NaSbF4 (P2/c) by r2SCAN -> volume 18 Å³ per atom [lab value: NaSbF4 (P21/c): volume 15.83 Å³/atom (diffraction)]
KNa2Au3H9 (I4/mmm) by r2SCAN -> volume 12 Å³ per atom
SrGeI4 (P21/m) by r2SCAN+rVV10 -> volume 40 Å³ per atom
SrMgBiH (P-3m1) by r2SCAN -> volume 26 Å³ per atom
RbSbF6 (R-3) by r2SCAN+rVV10 -> volume 15 Å³ per atom
HfTaHg5Te (P4/nmm) by r2SCAN+rVV10 -> volume 24 Å³ per atom
Ga2Se3 (C2/m) by r2SCAN+D4 -> volume 26 Å³ per atom [lab value: Ga2Se3 (Cc): volume 24.56 Å³/atom (diffraction)]
multilayer Ti2CO2 MXene by r2SCAN+rVV10 -> volume 11 Å³ per atom
ordered NaI0.25Br0.75 (Pm-3m) by r2SCAN -> volume 28 Å³ per atom
CaCl2-type CaBr2 (Pnnm) by r2SCAN+rVV10 -> volume 32 Å³ per atom [lab value: volume 32.74 Å³/atom (diffraction)]
Li4C2H3 (P-6m2) by r2SCAN -> volume 7 Å³ per atom
SnSb2SeS4 (C2/m), no spin by r2SCAN+rVV10 -> volume 24 Å³ per atom
2H-MoSe2 by r2SCAN+D4 -> volume 23 Å³ per atom
LiAg3 (P63/mmc) by r2SCAN -> volume 17 Å³ per atom
MgPtSn (P63mc) by r2SCAN -> volume 20 Å³ per atom
half-Heusler MgNiBi by r2SCAN -> volume 20 Å³ per atom
RuIrInSn3 (R3m) by r2SCAN -> volume 21 Å³ per atom
BrF5 (I4) by r2SCAN -> volume 15 Å³ per atom
LaPd3Be2 (P6/mmm) by PBEsol -> volume 15 Å³ per atom
Nb3B4 (Immm) by r2SCAN -> volume 10 Å³ per atom [lab value: volume 10.97 Å³/atom (diffraction)]
Ni2Cu7Zn7Al3 (R3m) by r2SCAN -> volume 12 Å³ per atom
ThGeSiN4 (I-4) by r2SCAN -> volume 13 Å³ per atom
Li2ZnAl (F-43m) by r2SCAN -> volume 15 Å³ per atom
Rb2GeTe2S (C2/m) by r2SCAN+rVV10 -> volume 37 Å³ per atom